Simulation summary

Calculations on monoclinic Nb$_2$MgO$_6$ (space group P2/c) with DFT (PBEsol) yield a calculated direct gap E$_g$,dir of 0.670 eV. In experiments on Nb2MgO6 (Pbcn), the optical gap is 4.2 eV (single crystal, 15 K, optical absorption edge).